First-principles data

According to DFT (PBEsol), Rb2AgSbCl6 (Fm-3m) has a volume of 29 Å³ per atom.
According to GFN1-xTB (tight binding), AlInGa2P3As (Imm2) has a volume of 23 Å³ per atom.
According to DFT (PBEsol), CSiO4 (P321) has a volume of 11 Å³ per atom.
According to rigid-ion Morse (force field), GeSnO4 (Cmmm) has a volume of 11 Å³ per atom.
At the DFT (PBE) level, In2CTe (R3m) shows a volume of 26 Å³ per atom.
According to PBE+D3(BJ), P-AuBr has a volume of 27 Å³ per atom. Experimentally, it has a volume of 28.02 Å³/atom (diffraction).
At the DFT (PBEsol) level, VMoN2 (Pmm2) shows a volume of 9 Å³ per atom.
According to MS2, B2 ZrRu (at a pressure of 20 GPa) has a volume of 16 Å³ per atom. Experimentally, ZrRu (Pm-3m) at ambient pressure has a volume of 17.16 Å³/atom (diffraction).
At the SevenNet-0 (machine-learned potential) level, CoNi4Si10 (R-3m) (uniaxial strain ε = -0.75% along [0001]) shows a volume of 13 Å³ per atom.
At the DFT (PBE) level, ZrNb5N6 (R32) (at a pressure of 6 GPa) shows a volume of 11 Å³ per atom.
According to DFT (LDA), half-Heusler ScNiBi has a volume of 19 Å³ per atom.
At the SevenNet-l3i5 (machine-learned potential) level, ZnPtO3 (Cmcm) shows a volume of 11 Å³ per atom.
According to MACE-MPA-0 (machine-learned potential), Zn3O4 (Fd-3m) has a volume of 11 Å³ per atom.
At the SevenNet-0 (machine-learned potential) level, GeSb2Se2Te2 (I-4m2) shows a volume of 30 Å³ per atom.
At the DFT (PBEsol) level, AgNiAsCl (R3m) (at a pressure of 20 GPa) shows a volume of 14 Å³ per atom.
According to PBE+D3(BJ), SbVP2I2 (P-6m2) has a volume of 25 Å³ per atom.